Simulation summary

formula & symmetry & system & functional & remark & result & experiment \\
\hline
SnSc$_{3}$B(110) surface & Pm$\bar{3}$m & - & r²SCAN & - & work function φ 2.48 eV & - \\
InPd$_{5}$As & P4/mmm & - & PBEsol & - & total magnetic moment per atom 0.00 Bohr magnetons per atom & - \\
ZnNi$_{2}$P(100) surface & Pnma & without spin polarization & r²SCAN & - & work function φ 4.44 eV & - \\
AlLaH$_{6}$ & R$\bar{3}$m & - & HSE06 & - & total magnetic moment per atom 0.00 Bohr magnetons per atom & - \\
ZrSiTe & P4/nmm & (001) surface & r²SCAN & - & work function φ 4.86 eV & - \\
orthorhombic TiCaO$_{3}$ & Pnma & - & HSE06 with spin-orbit coupling where it matters, over all directions & - & electron band mass 0.91 mₑ & - \\
Ni$_{5}$NaAs$_{3}$ & Cmcm & - & r²SCAN & - & ΔH$_{f}$ -0.36 eV/atom & - \\
PdAsS & P213 & - & r²SCAN & - & ΔH$_{f}$ -0.41 eV/atom & - \\
Pt$_{7}$Ge(331) surface & Fm$\bar{3}$m & - & PBEsol & - & surface energy σ 1.83 J m-2 & - \\
NdMn4Al8 & I4/mmm & - & r²SCAN & 4f moments left out & total magnetic moment per atom 0.00 Bohr magnetons per atom & - \\
Ba$_{2}$C$_{4}$O$_{4}$N$_{4}$ & P$\bar{1}$ & - & HSE06 & - & volume 14.9 Å^3/atom & volume = 13.70 Å³/atom (293 K, diffraction) \\
Nb2Fe3Co & P63/mmc & element: Fe & r²SCAN & - & site-to-site spread in ⁵⁷Fe isomer shift (δ$_{max}$ − δ$_{min}$) 0.00 mm/s; iron-57 quadrupolar splitting (QS) 0.57 mm/s & - \\
InPdMg(331) surface & F$\bar{4}$3m & - & r2SCAN+rVV10 & - & surface energy σ 1.09 J m-2 & - \\
TaAcO$_{4}$(010) surface & Cmc2$_{1}$ & - & r²SCAN & - & surface energy σ 0.72 J m-2 & - \\
Ta3Pd7Au2 & I4/mmm & - & r²SCAN & - & total magnetic moment per atom 0.00 Bohr magnetons per atom & - \\
HfZnB$_{4}$C$_{16}$N$_{16}$ & P$\bar{3}$m1 & - & r2SCAN+rVV10 & the magnetic order is undecided & total magnetic moment per atom 0.05 Bohr magnetons per atom & - \\
L12 Ir$_{3}$Sc(111) surface & - & - & r²SCAN & - & surface energy σ 2.21 J m-2 & - \\
MgAgSb & I-4c2 & - & r2SCAN+rVV10 & - & mass density 6.36 g/cm3; energy relative to competing phases 18 meV/atom; crystal binding energy relative to isolated atoms 2.85 eV/atom & - \\
In$_{3}$AgAs$_{2}$S$_{2}$ & P$\bar{4}$m2 & - & HSE06+D3 & - & ΔH$_{f}$ -0.38 eV/atom & - \\
Cs12Hg12GaSb11Se36 & Cm & - & HSEsol & - & ΔH$_{f}$ -0.62 eV/atom & - \\
Zn$_{2}$Ag$_{2}$TeO$_{6}$ & C2/m & - & r²SCAN & - & shear modulus G 25 GPa; Young modulus 67 GPa & - \\
Ge$_{4}$TeSe$_{3}$ & Pmn2$_{1}$ & - & r2SCAN+rVV10 & - & computed minimum direct band gap 0.76 eV & - \\
SeO2 & P42/mbc & - & G0W0 with the Bethe-Salpeter equation (from r2SCAN) & - & G0W0-BSE energy of the first direct exciton 5.08 eV; computed exciton binding energy included in the optical gap 1.02 eV & - \\
Al$_{2}$Sr$_{3}$O$_{6}$ & R$\bar{3}$ & - & r²SCAN & - & K$_{0}$ 104 GPa & - \\